First-principles data

gamma-Si3N4 (space group Fd-3m), neutral Si vacancy (4-fold site), 28-atom cell
functional: WC
calculated width of the largest electronic gap close to EF: 2.034 eV
calculated ε(lowest unoccupied) − ε(highest occupied): 0.613 eV
experiment: undoped Si3N4 (Fd-3m): band gap = 4.85 eV (powder, soft X-ray emission and absorption)

K4Br3Cl (space group No. 229), S_{Br}, 1 out of 12
functional: DFT (PBEsol)
calculated width of the largest electronic gap close to EF: 3.449 eV
calculated ε(lowest unoccupied) − ε(highest occupied): 0.000 eV

zinc blende SiGe, Bi_{Si}, 1 out of 16
functional: rev-vdW-DF2
calculated width of the largest electronic gap close to EF: 0.351 eV
calculated ε(lowest unoccupied) − ε(highest occupied): 0.000 eV
experiment: Si0.5Ge0.5 (alloy, amorphous): optical gap = 1.43 eV (film, hydrogenated a-Si,Ge:H, about 50 at.% Ge, magnetron sputtered, Tauc plot)

PbAl2S4 (space group No. 66), neutral V_{S} (site 2 of 2), 28-atom supercell
functional: DFT (PBE)
calculated width of the largest electronic gap close to EF: 1.781 eV
calculated ε(lowest unoccupied) − ε(highest occupied): 1.781 eV

Mg4STe3 (space group No. 156)
functional: PBE+D3(BJ)
calculated width of the largest electronic gap close to EF: 1.830 eV
calculated ε(lowest unoccupied) − ε(highest occupied): 1.830 eV

MgZn3O4 (space group No. 215), Cu_{Zn}, 1 out of 12
functional: BLYP+D3
calculated width of the largest electronic gap close to EF: 0.691 eV
calculated ε(lowest unoccupied) − ε(highest occupied): 0.103 eV
experiment: Mg0.25Zn0.75O (alloy, wurtzite, P63mc): band gap = 3.8 eV (film, 300 K, optical absorption)

NiO (space group R-3m), neutral O interstitial, 28-atom cell
functional: vdW-DF-cx
calculated width of the largest electronic gap close to EF: 0.474 eV
calculated ε(lowest unoccupied) − ε(highest occupied): 0.474 eV
experiment: undoped NiO (R-3m): band gap = 4.0 eV (powder, O K-edge x-ray emission and absorption)

KFeCl4 (space group P21/c)
functional: HSE06 hybrid DFT
calculated width of the largest electronic gap close to EF: 3.530 eV
calculated ε(lowest unoccupied) − ε(highest occupied): 3.530 eV
highest spin magnetic moment among all atomic sites: 3.906 μB

Ga5InN6 (space group No. 156)
functional: HSE06 hybrid DFT
calculated width of the largest electronic gap close to EF: 2.016 eV
calculated ε(lowest unoccupied) − ε(highest occupied): 2.016 eV

LiRhO2 (space group No. 141)
functional: HSE06 hybrid DFT
calculated width of the largest electronic gap close to EF: 3.312 eV
calculated ε(lowest unoccupied) − ε(highest occupied): 3.312 eV

BiSb3Se4Te2, neutral V_{Se} (site 1 of 4) in a sheet, 20-atom supercell
functional: rev-vdW-DF2
calculated width of the largest electronic gap close to EF: 0.491 eV
calculated ε(lowest unoccupied) − ε(highest occupied): 0.290 eV

Cd2SeTe (space group No. 3)
functional: r2SCAN meta-GGA
calculated width of the largest electronic gap close to EF: 0.999 eV
calculated ε(lowest unoccupied) − ε(highest occupied): 0.999 eV

Cd3ZnS4 (space group No. 156), neutral Cd_{Zn}, 32-atom supercell
functional: HSE06@PBE
calculated width of the largest electronic gap close to EF: 2.245 eV
calculated ε(lowest unoccupied) − ε(highest occupied): 2.245 eV

SrLaGaO4 (space group No. 44), neutral Ga_{Sr}, biaxially strained by -1.5% in the (100) plane, cell of 35 atoms
functional: HSE06@PBE
calculated width of the largest electronic gap close to EF: 2.459 eV
calculated ε(lowest unoccupied) − ε(highest occupied): 1.573 eV
total magnetic moment per cell: 1 μB
highest spin magnetic moment among all atomic sites: 0.302 μB

Zn2SSe (space group No. 156), neutral Zn_{i}, 36-atom supercell
functional: HSE06@PBE
calculated width of the largest electronic gap close to EF: 1.471 eV
calculated ε(lowest unoccupied) − ε(highest occupied): 0.968 eV

rock salt PbTe
functional: mBJ
calculated width of the largest electronic gap close to EF: 1.245 eV
calculated ε(lowest unoccupied) − ε(highest occupied): 1.245 eV
experiment: band gap = 0.31 eV (cubic, 298 K)

MgGa2GeN4 (space group No. 82)
functional: HSE06@PBE
calculated width of the largest electronic gap close to EF: 3.265 eV
calculated ε(lowest unoccupied) − ε(highest occupied): 3.265 eV

Sn2ZrPtS4Se4, atomically thin sheet
functional: r2SCAN meta-GGA
calculated width of the largest electronic gap close to EF: 0.898 eV
calculated ε(lowest unoccupied) − ε(highest occupied): 0.898 eV

Mg2ZnSTe2 (space group No. 156)
functional: HSE06@PBE
calculated width of the largest electronic gap close to EF: 1.357 eV
calculated ε(lowest unoccupied) − ε(highest occupied): 1.357 eV

AlBN2 (space group No. 160), Ga_{Al}, 1 out of 7
functional: r2SCAN meta-GGA
calculated width of the largest electronic gap close to EF: 3.745 eV
calculated ε(lowest unoccupied) − ε(highest occupied): 3.745 eV

LiCrO2 (space group No. 12), neutral V_{Li}, 32-atom supercell
functional: HSE06 hybrid DFT
calculated width of the largest electronic gap close to EF: 3.887 eV
calculated ε(lowest unoccupied) − ε(highest occupied): 0.000 eV

GeSi2O6 (space group No. 5)
functional: HSE06 hybrid DFT
calculated width of the largest electronic gap close to EF: 6.315 eV
calculated ε(lowest unoccupied) − ε(highest occupied): 6.315 eV

Si (space group No. 164), neutral Si_{i}, 36-atom supercell
functional: HSEsol
calculated width of the largest electronic gap close to EF: 0.625 eV
calculated ε(lowest unoccupied) − ε(highest occupied): 0.154 eV
total magnetic moment per cell: 0.000 μB
highest spin magnetic moment among all atomic sites: 0.000 μB
experiment: undoped Si (cubic, Fd-3m): band gap = 1.12 eV (298 K)

3C-SiC
functional: r2SCAN+rVV10
calculated width of the largest electronic gap close to EF: 1.689 eV
calculated ε(lowest unoccupied) − ε(highest occupied): 1.689 eV
experiment: band gap = 2.4 eV (beta)